Computed values

MACE-MPA-0 (machine-learned potential) gives NiPd3Ge2Si2 in Pm a K0 of 129 GPa.

PET-OMat-S (machine-learned potential) predicts that TaVSi4 in C222 has a K0 of 178 GPa.

PET-OMat-S (machine-learned potential) predicts that ordered W0.25Mo0.75 in P-1 has a K0 of 259 GPa.

DFT (PBEsol) predicts that B2NP in R3m has a K0 of 223 GPa.

GFN1-xTB (tight binding) predicts that ordered Ge0.25Si0.75C in P3m1 has a K0 of 194 GPa.

PET-MAD-S 1.6+D3(BJ) (machine-learned potential) predicts that AsSbI6 in R3 has a K0 of 13 GPa.

Measurements on Sb2S3 (Pnma) find a bulk modulus of 26.9 GPa (pressure-volume equation of state). PET-OMat-S+D3(BJ) (machine-learned potential) gives Sb2S3 in R-3m a K0 of 39 GPa.

PET-MAD-S 1.6 (machine-learned potential) gives Ta6NbC7 (tantalum niobium carbide) in R-3m a K0 of 249 GPa.

MACE-MPA-0 (machine-learned potential) predicts that Ca4ZnO5 (calcium zinc oxide) in I4/m has a K0 of 109 GPa.

SevenNet-0 (machine-learned potential) predicts that pyrochlore Zr2Lu2O7 has a K0 of 174 GPa.

Measurements on CuZr (amorphous) find a bulk modulus of 121.5 GPa (ultrasonic velocity). EAM (force field) gives CuZr intermetallic in Pm-3m a K0 of 110 GPa.

PET-OMat-S (machine-learned potential) predicts that Ge3N2P2 in P2_1/m has a K0 of 76 GPa.

In the lab, CdO (Fm-3m) shows a bulk modulus of 148 GPa (halite, static compression). PET-OMat-S (machine-learned potential) predicts that rock salt CdO has a K0 of 123 GPa.

GFN1-xTB (tight binding) predicts that InGa5P3As3 in P3m1 has a K0 of 65 GPa.

Measurements on Se (phase not stated) find a bulk modulus of 9.1 GPa (measurement temperature between 1 and 300 K). r2SCAN+D3(BJ) predicts that Se in Pmma has a K0 of 37 GPa.

PET-MAD-S 1.6+D3(BJ) (machine-learned potential) gives Zn2PI in R3m a K0 of 38 GPa.

SevenNet-0 (machine-learned potential) predicts that InLiMn2O4 (indium lithium manganese oxide) in Pmm2 has a K0 of 119 GPa.

When GaN (hexagonal, P63mc) is measured, the bulk modulus is 193 GPa (isotropic Voigt average from measured single-crystal stiffnesses). DFT-LDA gives zinc blende GaN in F-43m a K0 of 201 GPa.

PET-OMat-S (machine-learned potential) predicts that PbSn2SeTe2 in P3m1 has a K0 of 29 GPa.

MACE-MPA-0 (machine-learned potential) gives CoIrNi2Ge4 in Pm a K0 of 139 GPa.

As measured, GaAs (phase not stated) has a bulk modulus of 75.5 GPa (298 K, cubic, from single-crystal elastic constants). PET-MAD-S 1.6 (machine-learned potential) gives rock-salt GaAs in Fm-3m a K0 of 82 GPa.

PET-OMat-S (machine-learned potential) gives Sn4S5Se3 in Cm a K0 of 35 GPa.

Experiment gives Ag (Fm-3m) a bulk modulus of 101 GPa. DFT (PBEsol) gives 3C-Ag a K0 of 119 GPa.

DFT-LDA predicts that Ga3NAs2 in P3m1 has a K0 of 88 GPa.